First-principles data

SrSc2Pt2 intermetallic in I4/mmm, tetragonal
functional: r²SCAN
calculated band gap: 0.00 eV

rubidium cerium cadmium selenide (Rb2Ce2CdSe6) in C2/m, monoclinic
functional: r2SCAN+rVV10
distance to the next valence band: 0.00 eV

rubidium sodium silver chloride (RbNaAgCl3) in P2_1/m, monoclinic
functional: r2SCAN+rVV10 shifted to the HSE06 gap
onset of direct absorption at 1 per μm: 4.09 eV
calculated onset above band gap: 0.09 eV
onset of direct absorption at 10 per μm: 6.41 eV
direct absorption at 589 nm: 0.00 per μm
efficiency of an ideal solar cell 0.5 μm thick by direct absorption: 0.0 %

ytterbium magnesium ruthenium oxide (Yb2MgRuO6) in R-3, rhombohedral
functional: r²SCAN
mean Bader charge (Yb): 2.03 e
mean Bader charge (Mg): 1.76 e
mean Bader charge (Ru): 1.99 e
mean Bader charge (O): -1.30 e

TaFeB4 in P6/mmm
functional: r²SCAN
Curie Weiss temperature: -855 K

RhPt2Ag intermetallic in P4/mmm, tetragonal
functional: r²SCAN
interband ε2 (3 eV): 12
interband ε2 (5 eV): 4.6

B2 MnNi
functional: r²SCAN
site moments (Mn): 3.78 μB
site moments (Ni): 1.01 μB
experiment: MnNi (tetragonal, P4/mmm): ordered moment = 4 μB (for Mn, 0 K)

AuSbI4 in C2/c, monoclinic
functional: r2SCAN+rVV10
volume: 45.4 Å³/atom

barium lead hafnium oxide (Ba3PbHf2O9) in P-3m1, trigonal
functional: r²SCAN
electron effective mass: 1.00 m_e

Ba2Fe7O18 in P-1
functional: HSE06
calculated band gap: 0.87 eV

strontium cadmium arsenide (SrCd2As2) in P-3m1, trigonal
functional: r2SCAN+rVV10
shear modulus: 32.6 GPa
Young's modulus: 81.7 GPa
Poisson ratio: 0.25
density: 6.04 g/cm³
hydrostatic bulk modulus: 55.0 GPa
universal anisotropy index: 0.13

Y4SiN3 in P6_3/mmc, hexagonal
functional: r²SCAN
colour CIELAB (L*): 66
colour CIELAB (a*): 9
colour CIELAB (b*): 9
colour CIELAB (C*): 13

PdBi2 intermetallic in Fm-3m, cubic
functional: r2SCAN+rVV10
mean Bader basin volume (Pd): 20.9 Å³
mean Bader basin volume (Bi): 28.4 Å³

HfZr3S8 in R-3m
functional: r2SCAN+rVV10
bulk over shear modulus: 1.84
longitudinal sound speed: 3.86 km/s
transverse sound speed: 2.16 km/s
mean sound speed: 2.41 km/s
Debye temperature: 251 K
minimum lattice thermal conductivity: 0.56 W/(m K)

potassium niobium telluride (K3NbTe4) in I-43m, cubic
functional: r2SCAN+rVV10
mean Bader basin volume (K): 23.4 Å³
mean Bader basin volume (Nb): 18.2 Å³
mean Bader basin volume (Te): 53.4 Å³

sodium zirconium fluoride (Na2ZrF6) in P2_1/c, monoclinic
functional: r²SCAN
bulk over shear modulus: 2.09
longitudinal sound speed: 4.65 km/s
transverse sound speed: 2.51 km/s
mean sound speed: 2.80 km/s
Debye temperature: 354 K
minimum lattice thermal conductivity: 0.97 W/(m K)

cobalt ruthenium antimonide (Co3RuSb12) in R-3, rhombohedral
functional: r²SCAN
nearest neighbours (Co–Sb): 2.52 Å
nearest neighbours (Ru–Sb): 2.61 Å

AgBi2PdO6 in R3
functional: r²SCAN
formation energy: -0.77 eV/atom

SrLaCrSnO6 in Pc, monoclinic
functional: r2SCAN+U
sizes of spin moments (with spin-orbit coupling, Cr): 2.43 μB
net spin moment (with spin-orbit coupling): 3.00 μB per formula unit

hafnium zirconium cobalt arsenide (Hf2ZrCo4As4) in Pm, monoclinic
functional: r²SCAN
mean Bader basin volume (Hf): 13.5 Å³
mean Bader basin volume (Zr): 13.4 Å³
mean Bader basin volume (Co): 13.0 Å³
mean Bader basin volume (As): 20.1 Å³

Y2RhGa3 intermetallic in Cm, monoclinic
functional: r²SCAN
states at the Fermi level: 0.58 per eV per atom

calcium antimonide (Ca11Sb10) in I4/mmm, tetragonal
functional: r2SCAN+rVV10
states at the Fermi level: 0.25 per eV per atom

yttrium magnesium carbide (Y9Mg3C2) in P-3m1, trigonal
functional: r²SCAN
mean Bader charge (Y): 1.16 e
mean Bader charge (Mg): -1.57 e
mean Bader charge (C): -2.52 e

BiCuOS in C222_1, orthorhombic
functional: r²SCAN
mean Bader charge (Bi): 1.80 e
mean Bader charge (Cu): 0.36 e
mean Bader charge (O): -1.23 e
mean Bader charge (S): -0.93 e

SrPuO2Br in P2_1/m, monoclinic
functional: r2SCAN+U
mean Bader charge (Sr): 1.59 e
mean Bader charge (Pu): 2.00 e
mean Bader charge (O): -1.38 e
mean Bader charge (Br): -0.82 e

molybdenum chromium silicide (MoCr2Si6) in C222, orthorhombic
functional: r²SCAN
electron effective mass: 0.82 m_e

Y4PtPS2 in P2/m, monoclinic
functional: r²SCAN
width of hyperbolic range: 0.00 eV
mean interband ε2 from 800 to 2500 nm: 19

strontium rhodium indium germanide (Sr2Rh4InGe3) in P-4m2, tetragonal
functional: r²SCAN
remark: metallic, and in good metals electrons carry most of the heat
bulk over shear modulus: 2.92
longitudinal sound speed: 4.58 km/s
transverse sound speed: 2.22 km/s
mean sound speed: 2.50 km/s
Debye temperature: 277 K
minimum lattice thermal conductivity: 0.69 W/(m K)

strontium platinum oxide (Sr2Pt3O9) in I23, cubic
functional: HSE06
calculated gap of one spin: 3.65 eV

RaZn2O3 in I4/mmm
functional: r²SCAN
r2SCAN gap without the coupling: 1.67 eV

copper tungsten oxide (CuWO4) in P-1, triclinic
functional: r2SCAN+U
Neel temperature: 15 K
mean field temperature: 30 K
Curie Weiss temperature: -26 K
magnon bandwidth: 15 meV
fastest magnon speed: 8.1 km/s
slowest magnon speed: 2.2 km/s
experiment: Néel temperature = 23 K

Li3MnPtO6 in C2
functional: r²SCAN
electrons per atom (filled shells, Mn 3d): 4.8
band centre from the Fermi level (filled shells, Mn 3d): -3.45 eV
electrons per atom (filled shells, Pt 5d): 7.4
band centre from the Fermi level (filled shells, Pt 5d): -4.40 eV
electrons per atom (filled shells, O 2p): 5.0
band centre from the Fermi level (filled shells, O 2p): -3.16 eV